compound; space group; case; method; remark; result; expt.
trigonal ordered Ga₁.₅Al₀.₅PBi; P3m1; -; DFT-PBEsol; -; cell volume per atom 25.5 A^3/atom; -
tetragonal ScMg₂Sb; P4/mmm; -; DFT-PBEsol; -; E_form -0.41 eV per atom; -
tetragonal Ca₃MgCdAl; I4/mmm; -; LDA (VWN); -; electronic DOS in a window of about ±0.4 eV centered on the Fermi energy 0.663 states/eV per atom; -
BaSrTe2O8; R-3; -; DFT-HSE06; -; average electron effective mass 0.50 m_0; -
L21 MnCo₂Al; -; under biaxial strain of +1.6% in the (001) plane; DFT-PBEsol; -; cell volume per atom 11.3 A^3/atom; -
ScTiCu4GeAl; P4/mmm; -; PET-OMAD-S (machine-learned potential); -; lowest zone-centre optic mode frequency (negative when imaginary) 63.27 1/cm; -
CdZnGa4O8; R3m; on the lattice of CdZnIn4O8; DFT-r2SCAN; -; "average nearest-neighbor distance 2.048 Å; average distance from the Ga site to its first coordination shell 2.121 Å"; -
rhombohedral TaIrRuAl; R3m; -; DFT-HSE06; -; theoretical electronic band gap 0.00 eV; -
Ag2InGaF6; C2/m; on the lattice of Ag2AuGaF6; PET-MAD-S 1.6 (machine-learned potential); without LO-TO splitting; maximum zone-center phonon frequency (no LO-TO splitting) 543 1/cm; -
monoclinic Y₂SeS₂; C2/m; -; PET-OMat-S (machine-learned potential); -; "transverse elastic wave velocity in the polycrystal 2.907 km/s; ΘD (elastic) 318.9 K"; -
orthorhombic Li₂MgI₄; Cmmm; in the unit cell of Li₂CdI₄; DFT-r2SCAN; -; static dielectric constant κ 13.8; -
tetragonal ordered Al₂SnTe₀.₅S₀.₅; I4̄; -; DFT-r2SCAN; -; cell volume per atom 27.5 A^3/atom; -
SrAgAl6; P4/mmm; -; HISS+SOC; -; theoretical electronic band gap 0.00 eV; -
TaNbVN3; P-6; -; DFT-r2SCAN; -; "ab-plane electron-phonon resistivity at 300 K 20.01 μΩ·cm; ρc (phonon-limited, 300 K) 27.88 μΩ·cm; electron-phonon coupling strength λ 0.170; electron mean free path at 300 K 15.68 nm"; -
hexagonal Mg₃BN₃; -; under biaxial strain of +0.5% in the (112̄0) plane; PET-OMat-S (machine-learned potential); -; cell volume per atom 12.7 A^3/atom; unstrained Mg3BN3 (P63/mmc): volume = 12.46 Å³/atom (diffraction)
tetragonal ordered Sr₀.₂₅Ca₀.₇₅S; P4/mmm; -; DFT-PBEsol; -; ΘD (elastic) 419.5 K; -
Ir5Si; Cmmm; -; vdW-DF-cx; doubtful: it includes the strain energy of another functional's geometry; E_form -0.10 eV per atom; -
Ruddlesden-Popper Sr₃Fe₂O₆; I4/mmm; +3% shear, axes [001] and [110]; WC; not the ground state; magnetic moment per atom 0.80 Bohr magnetons per atom; -
monoclinic ordered Sn₀.₄Ge₀.₆S₀.₄Te₀.₆; Cm; uniaxially strained by +0.5% along [100]; DFT-HSE06; -; "theoretical direct band gap 0.829 eV; elastic strain energy 0.054 meV atom⁻¹; uniaxial stress (+ tensile, − compressive) 0.127 GPa"; -
Ti2N; R-3m; -; DFT-r2SCAN; -; cell volume per atom 12.5 A^3/atom; Ti2N (I41/amd): volume = 12.58 Å³/atom (diffraction)
trigonal CaVZnF₆; P312; in the unit cell of SrVZnF₆; DFT-HSE06; -; maximum atom-resolved spin moment 2.481 μ_B; -
tetragonal ScPd₂Ag; P4/mmm; -; DFT-r2SCAN; without LO-TO splitting; maximum zone-center phonon frequency (no LO-TO splitting) 210 1/cm; -
cubic Li₃Sb; -; under biaxial strain of +2% in the (001) plane; GW (G0W0 from PBE); -; theoretical electronic band gap 1.25 eV; unstrained Li3Sb (β, Fm-3m): band gap = 1.25 eV
Pd2B; C2/m; -; AM05; -; electronic DOS in a window of about ±0.2 eV centered on the Fermi energy 0.363 states/eV per atom; -